Computed values

HfZrO4 (P-4m2), Bi substituting for Hf, 25% Bi / AM05 / total spin magnetic moment of the cell: 0.986 Bohr magnetons / maximum local spin moment: 0.115 Bohr magnetons
Pt2CuAl6 intermetallic (I4/mmm) / GGA-PBE / frequency of the lowest Γ-point optical mode (negative values denote imaginary frequencies): 85.21 1/cm
HfTeSe (P3m1), S_Se defect, 1 out of 9 / LDA+SOC / density of states within about 0.4 eV of the Fermi energy: 0.252 states/eV per atom
CdHgSe2 (P3m1), neutral Se vacancy (next to 3 Cd and 1 Hg), 36-atom cell / PBE+D4 / calculated maximum bandgap in the neighbourhood of the Fermi energy: 0.257 eV / calculated energy gap between occupied and unoccupied states: 0.257 eV
indium gallium aluminum oxide InGaAl2O6 (Cm) / GGA-PBE / electron effective mass m*: 0.29 m_0
δ-NbH2, C_H defect, 1 out of 16 / GGA-PBE / energy of substitution: 1.8 eV
indium gallium arsenide InGaAs2 (R3m), neutral As_In defect (site 2 of 2), supercell size: 32 atoms, reference: pure elements / GGA-PBE (remark: doubtful) / formation enthalpy: 1.4 eV
RuCo intermetallic (P-3m1), (10-10) face, film thickness 4.6 Å / GGA-PBE / work function Φ: 4.8 eV
MnPtSb (F-43m), neutral Pt vacancy, 24-atom cell / GGA-PBEsol / density of states within about 0.4 eV of the Fermi energy: 0.344 states/eV per atom / spin polarisation of the electronic states near the Fermi level: 49.08 % / total spin magnetic moment of the cell: 32.58 Bohr magnetons / maximum local spin moment: 4.008 Bohr magnetons
MgTa2O6 (P42/mnm), Zr substituting for Ta, 25% Zr / GGA-PBE / calculated maximum bandgap in the neighbourhood of the Fermi energy: 3.358 eV / calculated energy gap between occupied and unoccupied states: 0.000 eV [expt.: undoped MgTa2O6 (P42/mnm): band gap = 4.28 eV (absorption edge in optical transmission)]
indium gallium aluminum antimonide InGa2Al2Sb5 (R3m), (11-20) face, film thickness 8.8 Å / PBE+D3(BJ) (remark: doubtful: it includes the strain energy of another functional's geometry) / surface energy γ: 0.6 J/m^2
tin platinum sulfide SnPtS4 (P2/m) / DFT-LDA / electron effective mass m*: 0.45 m_0
HfZr2TiO8 (I-4), neutral O vacancy (3-fold site), 24-atom cell, from the pure elements / r²SCAN (remark: doubtful: it includes the strain energy of another functional's geometry) / formation enthalpy: 6.4 eV
ferroelectric LiTaO3 (R3c), neutral Li_Ta defect, supercell size: 40 atoms, reference: pure elements / GGA-PBE (remark: doubtful) / formation enthalpy: 12.7 eV
β-Co(0 0 1) surface, film thickness 12.1 Å / revPBE (remark: doubtful: it includes the strain energy of another functional's geometry) / surface energy γ: 2.6 J/m^2 [expt.: Co (Fm-3m): mean surface energy = 2.282 J/m² (high temperature, near melting point)]
NaCl-type ThSb(0 0 1) surface, film thickness 18.9 Å / r²SCAN+rVV10 / density of states within about 0.2 eV of the Fermi energy: 0.738 states/eV per atom
SnGeSi6 (P-42m), In_Sn defect, 1 out of 4 / GGA-PBEsol / unit cell dimension a: 5.590 angstrom / length of lattice vector c: 5.606 angstrom / mean dopant–neighbour distance over the 4 closest atoms: 2.513 angstrom / relative change in volume per atom: -0.057 %
hafnium titanium vanadium oxide HfTiV2O8 (Immm) / PET-OMat-S (machine-learned potential) / incompressibility: 213 GPa
scandium indium nitride Sc3InN4 (I4/mmm), neutral N_i defect, 32-atom supercell / GGA-PBE / total spin magnetic moment of the cell: 1 Bohr magnetons / maximum local spin moment: 0.236 Bohr magnetons
CuAl2-type Ta2Ni (I4/mcm) / GGA-PBEsol / unit cell dimension a: 6.161 angstrom / length of lattice vector c: 4.810 angstrom [expt.: a = 6.197, c = 4.86 Å (diffraction)]
NaCl-type SnSe / AM05 / highest zone-center phonon frequency of the computed cell: 85.68 1/cm
ScBSe3 (I-4m2), Ge_B defect, ε_biaxial = -1.5%, strain plane (001) in the ordered-cell basis, doping level 1/5 / GGA-PBE / unit cell dimension a: 3.570 angstrom / length of lattice vector c: 16.26 angstrom / mean dopant–neighbour distance over the 4 closest atoms: 2.485 angstrom / relative change in volume per atom: 2.402 %
rutile TiO2(0 0 1) surface (P42/mnm), film thickness 8.8 Å / HSE03 / calculated VBM–CBM gap: 3.8 eV [expt.: bulk TiO2 (rutile, P42/mnm): band gap = 3.02 eV (indirect)]
rock-salt PbTe(0 0 1) surface, film thickness 6.4 Å / PW91 / ionization energy: 4.4 eV [expt.: PbTe (Fm-3m): ionisation energy = 5 eV (sum of gap and electron affinity)]
W3MoS7Te (Cm) / PBE0@PBE / calculated smallest direct gap: 2.661 eV
pyrite PdSe2, neutral V_Pd defect, 24-atom supercell / optB88-vdW / density of states within about 0.4 eV of the Fermi energy: 0.554 states/eV per atom
indium aluminum oxide InAlO3 (R32) / SevenNet-l3i5+D3(BJ) (machine-learned potential) / V/N: 11 Å³ per atom
Sn2GeSi2CN8 (Pm) / GGA-PBE / calculated density: 4.807 g/cm³ / average nearest-neighbour interatomic distance: 1.723 angstrom / unit cell dimension a: 7.955 angstrom / b lattice parameter: 3.073 angstrom / length of lattice vector c: 7.965 angstrom / conventional unit-cell parameter β: 119.6 degrees
In2Al3Sb2As3 (Cm), Te_Sb defect (next to 1 Al and 3 In), 1 out of 6 / r²SCAN (remark: doubtful) / energy of substitution: 0.1 eV
manganese aluminum telluride MnAl2Te4 (Fmm2) / DFT-LDA / maximum local spin moment: 4.570 Bohr magnetons
SnSi2Ge3 (I-4m2) / GFN1-xTB (tight binding) / V/N: 25 Å³ per atom
lanthanum iridium silicide LaIrSi3 (I4mm), (1 0 0) face, film thickness 4.3 Å / SevenNet-0 (machine-learned potential) / surface energy γ: 1.0 J/m^2